Computed values

In experiments on ZnTe (P63mc), the volume is 27.59 Å³/atom (diffraction). When wurtzite ZnTe (space group P63mc) is calculated with PET-OMAD-S (machine-learned potential), the mean atomic volume is 28.0 Å^3/atom.

We ran LDA on S at the Br position in Ag2BrI (space group R3m) (substituted fraction x = 1/7) (remark: doubtful) and found that its net spin magnetization integrated over the cell is 0.000 μB and its largest local magnetic moment (spin contribution) is 0.000 μB.

When Ga substituting for Li in LiCoAs (space group P4/nmm) (25% Ga) is calculated with r²SCAN, the DOS within ~0.4 eV of E_F is 0.496 states/eV per atom, the spin polarisation of the electronic states near the Fermi level is 14.59 %, the net spin magnetization integrated over the cell is 2.623 μB and the largest local magnetic moment (spin contribution) is 0.671 μB.

When a 2D slab of VSnSe4 (space group C2/m) (2-layer) is calculated with PBE+D3(BJ), the net magnetic moment μ is 0.13 Bohr magnetons per atom.

When AgAl3 (space group C2/m) is calculated with GGA-PBE, the mean atomic volume is 16.9 Å^3/atom.

When SrPbHf2Si6O18 (space group P312) is calculated with r²SCAN, the electron effective mass m* is 1.57 m₀.

When a 2D slab of Pb2SeS is calculated with HSE06, the theoretical E_g is 2.65 eV.

When Sn at the vanadium position in tetragonal lanthanum vanadate (space group I41/amd) (substituted fraction x = 1/6) is calculated with GGA-PBE, the a is 7.529 angstrom, the cell length c is 6.673 angstrom, the mean dopant-site bond length (CN = 4) is 1.962 angstrom and the volume change per atom is 1.898 %.

We ran MACE-MPA-0 (machine-learned potential) on Sr3CrN3(0001) (space group P63/m) (film thickness 5.3 Å) and found that its γ_surf is 0.47 J m⁻².

We ran GGA-PBE on the (10-10) surface of δ′-NbN (space group P63/mmc) (5.2 Å film) and found that its average nearest-neighbor distance ⟨d_NN⟩ is 2.132 angstrom, its film thickness (nucleus to nucleus) is 3.786 angstrom and its separation of the closest pair of atoms is 2.116 angstrom.

We ran GGA-PBEsol on Cs2MgZnF6 (space group Fm-3m) and found that its mean atomic volume is 14.7 Å^3/atom.

When InAlPAs(11-20) (space group P3m1) (film thickness 6.2 Å) is calculated with GGA-PBE, the electron affinity χ is 4.48 eV.

When a neutral vacant Hg site in CdHgZn2S4 (space group P3m1) (vs. pure elements, 32 atoms/cell) is calculated with PET-OMat-S (machine-learned potential), the energy of formation is 2.10 eV.

We ran rVV10 on VCr2Se2Te4 (space group C2/m) and found that its formation energy from the elements is -0.28 eV per atom.

We ran LAK on P at the S position (next to 5 La) in alpha-lanthanum disulfide (space group P21/c) (substituted fraction x = 1/16) (remark: doubtful: it includes the strain energy of another functional's geometry) and found that its substitution energy is 3.43 eV.

When NbFeCo3Cu3 (space group P-4m2) is calculated with GGA-PBEsol, the a is 3.585 angstrom and the cell length c is 7.218 angstrom.